Sr2AlVO6 (#123)
functional: PBEsol+U
density of states within about 0.2 eV of the Fermi energy: 0.084 states/eV per atom

CoNiSi4 (#12), (001)-plane biaxial strain: +1.5%, cell clamped out of plane
functional: GGA-PBEsol
density of states within about 0.4 eV of the Fermi energy: 0.198 states/eV per atom
direction-averaged in-plane stress σ_ip (positive for tension): 5.769 GPa

LaAlS3 (#119)
functional: HSE
calculated E_g^dir: 1.048 eV

Ga3Al2Sb2As3 (#44)
functional: mBJ
hole effective mass (harmonic mean over directions): 0.302 m_0

TiHf2O6 (#21), +3.6% shear, axes [100] and [010]
functional: rev-vdW-DF2+U
calculated E_g^dir: 4.556 eV

wurtzite indium antimonide, -0.5% (0001) biaxial strain
functional: GGA-PBEsol
energy difference ΔE with respect to the unstrained lattice: 0.506 meV atom⁻¹
direction-averaged in-plane stress σ_ip (positive for tension): -0.470 GPa

SnPtS2Se2, 2D form
functional: PBE0@PBE
remark: doubtful
VBM depth below vacuum: 6.35 eV

InGaSSe, 2D form, +0.5% in-plane biaxial strain
functional: DFT-LDA
remark: doubtful
VBM depth below vacuum: 5.94 eV

Ir2Pd3 (#71), +2.4% shear, axes [001] and [100]
functional: GGA-PBEsol
nearest-neighbor distance averaged over all atoms: 2.676 Å
min. Ir–1NN distance: 2.635 Å
first-shell Ir bond distance (max.): 2.762 Å

bcc indium
functional: r²SCAN
density of states within about 0.2 eV of the Fermi energy: 0.455 states/eV per atom
⟨v_F⟩: 15.49 10⁵ m/s

Ni4Al2BiSb (Pm), -1% uniaxial strain along [001]
functional: DFT-LDA
mean atomic volume: 14.4 Å³/atom

WGeSi (Cm), +3% uniaxial strain along [010], other dimensions held
functional: SevenNet-0 (machine-learned potential)
energy difference ΔE with respect to the unstrained lattice: 9.571 meV atom⁻¹
σ (uniaxial, tension positive): 6.810 GPa

ScMg3 (Pm-3m), on the lattice of ScIn3
functional: AM05
Poisson's ratio (Voigt–Reuss–Hill average): 0.339

Ag6ZnAl (#123)
functional: DFT-LDA
remark: doubtful: the k-mesh, or the interpolation on it, may be too coarse
density of states within about 0.2 eV of the Fermi energy: 0.310 states/eV per atom

Y2Sc3InN6 (C2/m)
functional: PET-OMAD-S+D3(BJ) (machine-learned potential)
bulk modulus B_0: 191 GPa

AgIn (#221)
functional: GGA-PBE
cell length a: 3.518 Å
theoretical density: 8.495 g/cc
nearest-neighbor distance averaged over all atoms: 3.046 Å

AgPO3 (silver metaphosphate) (#160)
functional: WC
mean atomic volume: 13.5 Å³/atom
measured: AgPO3 (P21/c): volume 13.24 Å³/atom (293 K, diffraction)

HfZr3O8 (#38)
functional: DFT-LDA
calculated E_g^dir: 4.108 eV

Ga4NP2As (#160)
functional: MACE-MPA-0 (machine-learned potential)
mean atomic volume: 19.2 Å³/atom

CaGa2Se4 (calcium selenogallate) (#82)
functional: PET-OMAD-S (machine-learned potential)
c44: 15.21 GPa
Poisson's ratio (Voigt–Reuss–Hill average): 0.281
polycrystalline longitudinal sound velocity: 3.126 km/s
polycrystalline shear wave velocity: 1.724 km/s
Debye temperature from elastic constants: 194.5 K

ScIn2AlO6 (R3)
functional: SCAN
calculated E_g^dir: 3.150 eV

HfTiV2N4 (P2/m), +2% biaxial strain in the (001) plane
functional: GGA-PBE
density of states within about 0.2 eV of the Fermi energy: 0.543 states/eV per atom

Li3Ta2NbO9 (#164)
functional: SevenNet-l3i5 (machine-learned potential)
mean atomic volume: 12.6 Å³/atom

B20 RuGe (P213)
functional: GGA-PBE
remark: doubtful: it includes the strain energy of another functional's geometry
formation enthalpy: -0.26 eV per atom